Crystal & Symmetry & Case & Theory & Calculated band-gap energy [eV] & experiment \\
\hline
Ag1 In3 Ni2 & No. 65 & - & r2SCAN+rVV10 & 0.00 & - \\
Nb1 O4 Sc1 & No. 12 & +0.8% biaxial strain in the (001) plane & DSH & 6.17 & unstrained Nb1 O4 Sc1 (monoclinic wolframite-type, P2/c): band gap = 4.8 eV (powder, UV-vis diffuse reflectance) \\
Cd1 Li2 Mg1 & No. 225 & - & LDA & 0.00 & - \\
SrO2 & Cmcm & - & HSE06 & 4.40 & - \\